DFT results

zincblende MgS by DFT (LDA) -> volume per atom 22 A^3/atom [lab value: MgS (Fm-3m): volume 17.61 Å³/atom (diffraction)]
ordered Ba0.5Sr0.5Ir2Ge2 (Cmmm), on the lattice of SrCaIr4Ge4 by DFT-PBEsol (remark: without LO-TO splitting) -> highest-frequency Γ mode without LO–TO splitting 272 cm⁻¹
orthorhombic GeS, +0.8% uniaxial strain along [001] by r2SCAN+rVV10 -> energy relative to the unstrained structure 0.114 meV atom⁻¹, uniaxial stress (tension positive) 0.218 GPa
SrAuSn (P63/mmc) by WC (remark: doubtful: it relaxed to a cell whose proportions differ from the given one's by over 8%) -> volume per atom 26 A^3/atom [lab value: SrAuSn (Pnma): volume 25.91 Å³/atom (diffraction)]
ordered In0.25Ga0.25Al0.5N (Pmm2) by DFT-PBEsol (remark: without LO-TO splitting) -> highest-frequency Γ mode without LO–TO splitting 702 cm⁻¹
La2SrSnO6 (R-3) by mTASK -> CBM effective mass 0.85 m_0
NaTlS (P4/nmm) by rev-vdW-DF2 (remark: doubtful: the cell is unstable against strain in DFT) -> C11 44.25 GPa, C12 15.52 GPa, C13 21.70 GPa, C33 50.68 GPa, C44 -7.17 GPa
SrAuLiSi2 (I-4m2) by PET-OMAD-S (machine-learned potential) -> volume per atom 19 A^3/atom
Nb2BP (P63/mmc) by DFT (r2SCAN) -> N(E) within ~0.2 eV of EF 0.264 states/eV per atom
Mg3Mn3Se4Te2 (P3m1), +3% biaxial strain in the (0001) plane, other dimensions held by hybrid DFT (HSE06) (remark: not the ground state) -> max. atomic spin moment ms 4.649 μB, energy relative to the unstrained structure 15.86 meV atom⁻¹, avg. in-plane stress (+ = tension) 2.794 GPa
W2Ta (Cmcm), on the lattice of W2Mo by DFT-PBEsol -> N(E) within ~0.2 eV of EF 0.379 states/eV per atom
Hf2WN3 (Immm), on the lattice of Hf2CrN3 by vdW-DF-C09 -> N(E) within ~0.2 eV of EF 0.335 states/eV per atom